Compound, Symmetry, Case, Method, Computed electronic band gap [eV], experimental value
Ga3AlN4, P-43m, +1% biaxial strain in the (110) plane, DFT-PBE, 1.88, "Ga3AlN4 (alloy, P63mc): band gap = 3.95 eV (film, 106 nm, 300 K, spectroscopic ellipsometry)"